Computed values

Ba$_2$MgIrO$_6$ (space group Fm$\bar{3}$m, #225) by hybrid DFT (HSE06) -> largest site-resolved magnetic moment 1.20 Bohr magnetons, net magnetization 0.00 T, lowest energy among non-FM spin configurations, referenced to FM -39 meV per magnetic atom
BaPdSc$_2$O$_6$ (space group P6$_3$/mcm, #193) by DFT (r2SCAN) -> crystallographic density D$_x$ 4.48 g/cm^3, E$_{hull}$ (compound itself excluded from the hull) 53 meV per atom, cohesive energy 5.83 eV/atom
CaHg2O3 (space group C2/c) by DFT (r2SCAN) -> magnetization M 0.0 μB per atom
SrCO3 (space group P-62m) by DFT (r2SCAN) -> cell volume per atom 13 Å^3/atom [experiment: SrCO3 (Pnma): volume 12.76 Å³/atom (diffraction)]
Ni$_2$InAlO$_5$ (space group C2/m, #12) by r2SCAN+U (remark: the magnetic order is undecided) -> magnetization M 0.1 μB per atom
PdSnGe (space group P3m1, #156) by DFT (r2SCAN) -> heat of formation -0.3 eV/atom
Ba$_3$GaTiN$_4$ (space group Pnna, #52) by DFT (r2SCAN) -> magnetization M 0.0 μB per atom
CuAl2-type FeGe$_2$ by DFT (r2SCAN) -> heat of formation 0.1 eV/atom
KSrNi2Ti8N12 (space group C2/m) by DFT (r2SCAN) -> theoretical electronic band gap 0.0 eV
YZr$_2$NbO$_8$ (space group Fmm2, #42) by DFT (r2SCAN) -> heat of formation -3.6 eV/atom
cubic ZrO$_2$ by DFT (r2SCAN) -> K$_0$ 257 GPa [experiment: ZrO2 (cubic, Fm-3m): bulk modulus 239 GPa (film, nanostructure, nanocrystalline, 5-10 nm grains, stabilizer-free, derived from indentation, nanoindentation)]
La$_2$Nb$_2$O$_7$ (space group Fd$\bar{3}$m, #227) by DFT (r2SCAN) -> theoretical electronic band gap 0.0 eV
kotulskite (PdTe) by r2SCAN+rVV10 -> cell volume per atom 21 Å^3/atom [experiment: volume 21.17 Å³/atom (diffraction)]
Pa2AlC2 (space group P4/nmm) by DFT (r2SCAN) -> magnetization M 0.0 μB per atom
La$_2$NI$_3$ (space group P$\bar{1}$, #2) by vdW-DF-cx -> heat of formation -1.7 eV/atom
ZrMoMn (space group Imma), double counting: fixed, kelvin: 600 by PBEsol+DMFT at 600 K with a fixed double counting, paramagnetic -> E$_g$ (DMFT, paramagnetic) 0.0 eV, m*/m$_{band}$ (DMFT) 2.00, γ$_{DMFT}$ per f.u. 19.1 mJ/(mol K²), long-time μ$_{loc}$ (DMFT) 1.20 Bohr magnetons, instantaneous on-site magnetic moment m$_{inst}$ (DMFT) 2.42 Bohr magnetons
Ga$_2$V$_3$S$_6$ (space group R32, #155) by rev-vdW-DF2 -> heat of formation -0.9 eV/atom
Sc$_3$Zr$_3$IrSb$_2$ (space group P$\bar{6}$2m, #189) by DFT-PBEsol -> heat of formation -0.7 eV/atom
SrCuO (space group P$\bar{6}$m2, #187) by DFT (r2SCAN) -> crystallographic density D$_x$ 4.85 g/cm^3, E$_{hull}$ (compound itself excluded from the hull) 366 meV per atom, cohesive energy 4.46 eV/atom, DOS(E$_F$) 0.08 per eV per atom
MgMn2MoO6 (space group Pna21) by r2SCAN+U -> cell volume per atom 12 Å^3/atom
K$_2$MnO$_4$ (space group Pnma, #62) by r2SCANh -> theoretical electronic band gap 1.2 eV
Fe$_3$RuAl$_8$ (space group P4$_2$/mnm, #136) by DFT-PBEsol -> elastic shear modulus 119 GPa, Young's modulus E 287 GPa
AlVO$_4$ (space group I$\bar{4}$, #82) by G0W0 from r2SCAN, before the exciton -> theoretical G0W0 band gap without excitonic effects 6.52 eV
ilmenite MgSnO$_3$ by DFT (r2SCAN) -> crystallographic density D$_x$ 5.62 g/cm^3, E$_{hull}$ (compound itself excluded from the hull) 9 meV per atom, cohesive energy 5.01 eV/atom